First-principles data

RhVO4 (Pnma); DFT (LDA); ΔH_f: -1.95 eV per atom
Na3AgO2 (Ibam); DFT (r2SCAN); magnetic moment per atom: 0.00 μB/atom
TiGeSb (P4/nmm); DFT (r2SCAN); magnetic moment per atom: 0.00 μB/atom
NbRuBi (P4mm); r2SCAN+rVV10; calculated electronic band gap: 0.00 eV
Ca3Al2P4 (C2/c); hybrid DFT (HSE06); calculated E_g^dir: 1.93 eV
SnB2O3F2 (P31m), gap: HSE06; the Bethe-Salpeter equation (on r2SCAN's bands); Bethe-Salpeter binding energy E_b of the first singlet exciton: 0.924 eV; splitting between the lowest singlet and the lowest bright exciton: 0.000 meV; total oscillator strength f_tot of the first bright exciton: 9.64 per nm³; first bright exciton's oscillator strength in its most strongly absorbed polarisation: 14.5 per nm³; exciton singlet–triplet splitting: 1429.4 meV
RbGeI3 (Pna2_1); r2SCAN+rVV10; average volume per atom: 40.6 A^3/atom [measured: RbGeI3 (Pm-3m): volume = 43.07 Å³/atom (diffraction)]
Ba2OTe (P4/nmm); DFT (r2SCAN); ΔH_f: -2.49 eV per atom
(001)-oriented NbPt5Si surface (P4/mmm); RPBE; RPBE-calculated hydrogen adsorption energy ΔE_H*: -0.48 eV
Pt4Cd4Si (Cmmm); DFT (r2SCAN); ΔH_f: -0.39 eV per atom
SnSe containing 10^16 Na atoms/cm³, grown at 540 °C and anion richness 1 (0 = anion-poor, 1 = anion-rich); HSE (33% exact exchange) defect energies in mass action; log₁₀ of the valence-band hole concentration in cm⁻³: 19.21; log10 of the compensating charge concentration in cm⁻³: 14.59
TlBiCl6 (P312); optB86b-vdW; magnetic moment per atom: 0.00 μB/atom